Calculated properties

Measurements on CrSi2 (P6422) find a C33 of 385.2 GPa (single crystal), a C44 of 149.1 GPa (single crystal), a Poisson's ratio of 0.18 and a Debye temperature of 793 K (single crystal, from elastic constants, from the single-crystal elastic constants of Nakamura). GGA-PBEsol predicts that chromium disilicide (CrSi2) (space group P6422) has a C33 of 439.4 GPa, a C44 of 160.2 GPa, a Poisson's ratio νH in the Hill approximation of 0.187, an isotropic aggregate VP of 9.166 km/s, a transverse elastic wave velocity in the polycrystal of 5.688 km/s and a Debye temperature (elastic) of 825.0 K.

GGA-PBEsol gives titanium orthosilicate (TiSiO4) (space group I-4) a C33 of 127.5 GPa, a C44 of 32.95 GPa, a Poisson's ratio νH in the Hill approximation of 0.386, an isotropic aggregate VP of 8.520 km/s, a transverse elastic wave velocity in the polycrystal of 3.675 km/s and a Debye temperature (elastic) of 450.9 K.

GGA-PBEsol predicts that HfTaAu (space group P4/nmm) has a C33 of 261.5 GPa, a C44 of 82.39 GPa, an intraband plasma frequency ωp (isotropic average) of 4.520 eV, a free-carrier plasma energy in the ab plane of 4.984 eV, a free-carrier plasma energy in the c direction of 3.408 eV and a ρ × λ (directional average) of 10.56 10⁻¹⁶ Ω m².

GGA-PBEsol gives Li2CdSiTe4 (space group I-42m) a C33 of 35.14 GPa, a C44 of 9.50 GPa, a Poisson's ratio νH in the Hill approximation of 0.343, an isotropic aggregate VP of 3.056 km/s, a transverse elastic wave velocity in the polycrystal of 1.494 km/s and a Debye temperature (elastic) of 161.5 K.

GGA-PBEsol gives Hf4InSnN2 (space group P-6m2) a C33 of 269.6 GPa, a C44 of 101.5 GPa, a Poisson's ratio νH in the Hill approximation of 0.255, an isotropic aggregate VP of 4.797 km/s, a transverse elastic wave velocity in the polycrystal of 2.750 km/s and a Debye temperature (elastic) of 358.3 K.

GGA-PBEsol predicts that NaGeO6I (space group P312) has a C33 of 49.96 GPa, a C44 of 17.16 GPa, a Poisson's ratio νH in the Hill approximation of 0.267, an isotropic aggregate VP of 4.912 km/s, a transverse elastic wave velocity in the polycrystal of 2.768 km/s and a Debye temperature (elastic) of 392.9 K.

GGA-PBEsol predicts that ZrTiAg2Si4 (space group P4mm) has a C33 of 187.2 GPa, a C44 of 82.24 GPa, a Poisson's ratio νH in the Hill approximation of 0.264, an isotropic aggregate VP of 6.156 km/s, a transverse elastic wave velocity in the polycrystal of 3.486 km/s and a Debye temperature (elastic) of 460.6 K.

GGA-PBEsol predicts that Y2InS (space group R-3m) has a C33 of 110.7 GPa, a C44 of 55.52 GPa, an intraband plasma frequency ωp (isotropic average) of 3.718 eV, a free-carrier plasma energy in the ab plane of 3.981 eV, a free-carrier plasma energy in the c direction of 3.127 eV and a ρ × λ (directional average) of 19.02 10⁻¹⁶ Ω m².

HSE gives HfRh4Zn2Ga (space group P4/mmm) a C33 of 309.3 GPa, a C44 of 100.5 GPa, a Poisson's ratio νH in the Hill approximation of 0.299, an isotropic aggregate VP of 5.302 km/s, a transverse elastic wave velocity in the polycrystal of 2.838 km/s and a Debye temperature (elastic) of 389.6 K.

GGA-PBEsol predicts that CaZnIn (space group I4/mmm) has a C33 of 71.62 GPa, a C44 of 21.49 GPa, an intraband plasma frequency ωp (isotropic average) of 4.507 eV, a free-carrier plasma energy in the ab plane of 4.845 eV, a free-carrier plasma energy in the c direction of 3.740 eV and a ρ × λ (directional average) of 16.94 10⁻¹⁶ Ω m².

HSE predicts that BaRhZn2 (space group R-3m) has a C33 of 81.70 GPa, a C44 of 8.86 GPa, a Poisson's ratio νH in the Hill approximation of 0.374, an isotropic aggregate VP of 3.421 km/s, a transverse elastic wave velocity in the polycrystal of 1.534 km/s and a Debye temperature (elastic) of 178.8 K.

GGA-PBEsol gives Mg3BeN2O (space group P4/mmm) a C33 of 321.6 GPa, a C44 of 42.91 GPa, a Poisson's ratio νH in the Hill approximation of 0.268, an isotropic aggregate VP of 8.819 km/s, a transverse elastic wave velocity in the polycrystal of 4.963 km/s and a Debye temperature (elastic) of 756.8 K.

GGA-PBEsol gives SrRu2GeAs (space group I4mm) a C33 of 118.1 GPa, a C44 of 60.50 GPa, a Poisson's ratio νH in the Hill approximation of 0.237, an isotropic aggregate VP of 4.823 km/s, a transverse elastic wave velocity in the polycrystal of 2.831 km/s and a Debye temperature (elastic) of 352.4 K.

rVV10 predicts that Ti2SnAsTe2 (space group P-4m2) has a C33 of 138.4 GPa, a C44 of 35.31 GPa and a Poisson's ratio νH in the Hill approximation of 0.296.

GGA-PBEsol gives Ti2VCN2 (space group I4/mmm) a C33 of 578.5 GPa, a C44 of 171.2 GPa, a Poisson's ratio νH in the Hill approximation of 0.226, an isotropic aggregate VP of 10.06 km/s, a transverse elastic wave velocity in the polycrystal of 5.990 km/s and a Debye temperature (elastic) of 943.8 K.

GGA-PBEsol gives Zr2PdAuCu2In2 (space group P-4m2) a C33 of 161.3 GPa, a C44 of 76.90 GPa, a Poisson's ratio νH in the Hill approximation of 0.367, an isotropic aggregate VP of 4.406 km/s, a transverse elastic wave velocity in the polycrystal of 2.022 km/s and a Debye temperature (elastic) of 263.1 K.

GGA-PBEsol gives HfTa2Nb3N6 (space group P-6m2) a C33 of 649.6 GPa, a C44 of 191.8 GPa, a Poisson's ratio νH in the Hill approximation of 0.250, an isotropic aggregate VP of 7.159 km/s, a transverse elastic wave velocity in the polycrystal of 4.134 km/s and a Debye temperature (elastic) of 622.5 K.

GGA-PBEsol predicts that Mg4AuSn (space group I422) has a C33 of 71.13 GPa, a C44 of 9.19 GPa, a Poisson's ratio νH in the Hill approximation of 0.408, an isotropic aggregate VP of 3.586 km/s, a transverse elastic wave velocity in the polycrystal of 1.414 km/s and a Debye temperature (elastic) of 170.8 K.

GGA-PBEsol predicts that SrMgPd2Ga (space group I-4m2) has a C33 of 105.4 GPa, a C44 of 27.02 GPa, an intraband plasma frequency ωp (isotropic average) of 5.241 eV, a free-carrier plasma energy in the ab plane of 5.539 eV, a free-carrier plasma energy in the c direction of 4.587 eV and a ρ × λ (directional average) of 13.22 10⁻¹⁶ Ω m².

HSE12 predicts that dipotassium tungstate (K2WO4) (space group I-42m) has a C33 of 19.71 GPa, a C44 of 4.06 GPa, a Poisson's ratio νH in the Hill approximation of 0.390, an isotropic aggregate VP of 2.866 km/s, a transverse elastic wave velocity in the polycrystal of 1.217 km/s and a Debye temperature (elastic) of 138.2 K.

GGA-PBEsol predicts that B2NP (space group P-4m2) has a C33 of 504.8 GPa, a C44 of 248.3 GPa, a Poisson's ratio νH in the Hill approximation of 0.146, an empirical-model Hv of 32.40 GPa, an isotropic aggregate VP of 12.69 km/s and a transverse elastic wave velocity in the polycrystal of 8.173 km/s.

HISS predicts that TaCoAl5 (space group P4/mmm) has a C33 of 292.6 GPa, a C44 of 79.98 GPa, a Poisson's ratio νH in the Hill approximation of 0.247, an isotropic aggregate VP of 6.657 km/s, a transverse elastic wave velocity in the polycrystal of 3.860 km/s and a Debye temperature (elastic) of 518.3 K.

GGA-PBEsol gives Hf4InGeN2 (space group P-6m2) a C33 of 255.2 GPa, a C44 of 112.9 GPa, a Poisson's ratio νH in the Hill approximation of 0.274, an isotropic aggregate VP of 4.818 km/s, a transverse elastic wave velocity in the polycrystal of 2.690 km/s and a Debye temperature (elastic) of 356.4 K.

GGA-PBEsol gives Al3BN2P2 (space group P-4m2) a C33 of 209.7 GPa, a C44 of 121.1 GPa, a Poisson's ratio νH in the Hill approximation of 0.249, an empirical-model Hv of 13.77 GPa, an isotropic aggregate VP of 9.637 km/s and a transverse elastic wave velocity in the polycrystal of 5.573 km/s.